Calculated properties

We ran DFT-HSE06 on Al3AgCo (P3m1) and found that its mean density of states in a window of roughly ±0.4 eV centred on EF is 0.220 states/eV per atom.
We ran MGGAC on Fe2SrOS2 (Pmmn) (remark: not the ground state) and found that its mean density of states in a window of roughly ±0.4 eV centred on EF is 0.280 states/eV per atom, its spin polarization P close to the Fermi level is -99.98 % and its max. atomic spin moment ms is 3.555 Bohr magnetons. In experiments on it, the ordered moment is 3.31 μB (for Fe, 10 K, neutron powder diffraction).
When SnPd2Sr5 (Fmmm) is calculated with DFT-HSE06, the mean density of states in a window of roughly ±0.4 eV centred on EF is 0.488 states/eV per atom.
When L12 Co3V is calculated with HSE12, the mean density of states in a window of roughly ±0.4 eV centred on EF is 0.297 states/eV per atom.
We ran r²SCAN+SOC on the point defect Ag_Pt (site 2 of 4) in SnZn2Pt9 (P4/mmm) (1 in every 18 substituted) and found that its mean density of states in a window of roughly ±0.4 eV centred on EF is 0.637 states/eV per atom.
We ran MS-PBEl on IrBa2O4 (I4/mmm) and found that its mean density of states in a window of roughly ±0.4 eV centred on EF is 0.466 states/eV per atom.
When the point defect La_Nb in cubic Laves phase Co2Nb (1 in every 8 substituted) is calculated with v2-sregTM, the mean density of states in a window of roughly ±0.4 eV centred on EF is 1.385 states/eV per atom.
We ran OFR2 on K2NbSnO6 (Fm-3m) and found that its mean density of states in a window of roughly ±0.4 eV centred on EF is 0.498 states/eV per atom.
We ran N12 on Ga2PtRhTi2 (P-6m2) and found that its mean density of states in a window of roughly ±0.4 eV centred on EF is 0.611 states/eV per atom.
When AlAu5Pd6 (Immm) is calculated with HSE12s, the mean density of states in a window of roughly ±0.4 eV centred on EF is 0.217 states/eV per atom.
We ran HISS on Ta2BaNaO6 (Cmmm) and found that its mean density of states in a window of roughly ±0.4 eV centred on EF is 0.153 states/eV per atom.
We ran DFT-r2SCAN on L10 IrNb and found that its mean density of states in a window of roughly ±0.4 eV centred on EF is 0.780 states/eV per atom.